DFT (PBE) gives Mg3AsP (P-42m) (2 + 2 superlattice) a hole effective mass mh* harmonically averaged over directions of 0.582 m₀. PET-MAD-S 1.6 (machine-learned potential) predicts that GaAlNP (Pc) (superlattice with a 2 + 2 repeat) has a Debye temperature (elastic) of 544.4 K. DFT (PBEsol) gives Cd2ZnMgTe4 (Pmm2) (superlattice with a 1 + 1 repeat) a Debye temperature (elastic) of 178.1 K. DFT (PBEsol) gives CoMnLa2SiGe (Pm) (superlattice with a 2 + 2 repeat) a cell volume per atom of 19.7 Å3/atom. WC predicts that ZrHfCN (P3m1) (superlattice with a 1 + 1 repeat) has a density of states within about 0.4 eV of the Fermi energy of 0.324 states/eV per atom. DFT-LDA predicts that GaAlAsSb (Pm) (superlattice with a 2 + 2 repeat) has a ρ of 4.817 g/cm³, an average nearest-neighbour interatomic distance of 2.490 Å, a lattice parameter a of 8.319 Å, a unit cell dimension b of 4.153 Å, a unit-cell edge length c of 11.71 Å and an interaxial angle β in the conventional cell of 90.13 degrees. DFT (PBE) predicts that Na2TaNbO6 (R3) has a ρ of 5.625 g/cm³, an average nearest-neighbour interatomic distance of 2.028 Å, a lattice parameter a of 5.547 Å, a unit-cell edge length c of 13.82 Å and a mean bond length at the Na site for 6-fold coordination of 2.528 Å. GFN1-xTB (tight binding) gives zinc-blende GaP (F-43m) a G_VRH of 39.46 GPa, an E_Hill of 99.35 GPa, a C11 of 105.6 GPa, a C12 of 50.26 GPa, a C44 of 50.08 GPa and a Poisson's ratio (Voigt–Reuss–Hill average) of 0.259. In experiments on GaP (F-43m), the shear modulus is 56.5 GPa, the Young's modulus is 142.9 GPa (zincblende, isotropic polycrystal average), the C11 is 141 GPa, the C12 is 62 GPa (zincblende, 300 K), the C44 is 70.5 GPa (cubic, single crystal) and the Poisson's ratio is 0.244 (isotropic average of measured elastic constants). PBE+D3(BJ) predicts that a sheet of InS (two layers, parallel, S over a hollow) has a lattice parameter a of 3.874 Å, an average nearest-neighbour interatomic distance of 2.534 Å, a height difference Δz between the highest and lowest atoms of 13.25 Å and a centre-to-centre interlayer spacing of 8.066 Å. Stillinger-Weber (force field) gives Cd3SSeTe (Cm) a cell volume per atom of 28.6 Å3/atom. r2SCAN+D3(BJ) predicts that SnZrS4 (C2/m) has a calculated energy band gap of 0.35 eV. PET-OMAD-S (machine-learned potential) gives Pb2CSn (P-4m2) a formation energy per atom of 0.93 eV/atom. DFT (PBE) predicts that ZrIn (Pnma) has a density of states within about 0.4 eV of the Fermi energy of 0.732 states/eV per atom. DFT (PBE) predicts that Cs4LiAgBi2 (C2/m) (1 + 1 superlattice) has a cell volume per atom of 46.3 Å3/atom. HSEsol gives a sheet of GeSb2STe3 (remark: doubtful) an ionisation energy of 4.75 eV. DFT-LDA predicts that MoNbSe2S2 (P3m1) (superlattice with a 4 + 4 repeat) (remark: doubtful: it includes the strain energy of another functional's geometry) has a formation energy per atom of -0.94 eV/atom. r2SCAN+D3(BJ) gives a sheet of ScSbTe3 (bilayer, one layer rotated by 180°, Te directly above Sb) a lattice parameter a of 4.202 Å, an average nearest-neighbour interatomic distance of 2.932 Å, a height difference Δz between the highest and lowest atoms of 17.50 Å and a centre-to-centre interlayer spacing of 10.39 Å. optB88-vdW gives Mo3Nb (P4/mmm) a K0 of 237 GPa. RPBE predicts that AlBNAs (P3m1) has a hole effective mass mh* harmonically averaged over directions of 0.318 m₀. PBE+SOC predicts that IrRu (P4/mmm) (superlattice with a 1 + 1 repeat) has a density of states within about 0.4 eV of the Fermi energy of 0.989 states/eV per atom. DFT (PBE) gives AlGaN2 (P3m1) (3 + 3 superlattice) a ρ of 4.625 g/cm³, an average nearest-neighbour interatomic distance of 1.926 Å, a lattice parameter a of 3.173 Å, a unit-cell edge length c of 15.41 Å, a mean bond length at the Ga site for 4-fold coordination of 1.956 Å and a mean bond length at the Al site for 4-fold coordination of 1.919 Å. DFT (PBE) predicts that β-Mg2Si (remark: doubtful: it includes the strain energy of another functional's geometry) has a formation energy per atom of -0.16 eV/atom. When it is measured, the formation enthalpy is -67 kJ/mol. DFT (PBE) gives La2Pt4AlGeSi2 (P4mm) (1 + 1 superlattice) a ρ of 10.53 g/cm³, an average nearest-neighbour interatomic distance of 2.654 Å, a lattice parameter a of 4.366 Å, a unit-cell edge length c of 10.05 Å, a mean bond length at the Ge site for 5-fold coordination of 2.561 Å and a mean bond length at the Al site for 5-fold coordination of 2.550 Å. LAK gives Ni2PtFe (Pmm2) a density of states within about 0.4 eV of the Fermi energy of 0.538 states/eV per atom, a spin polarisation of the electronic states near the Fermi level of -60.09 % and a maximum local spin moment of 3.396 μ_B.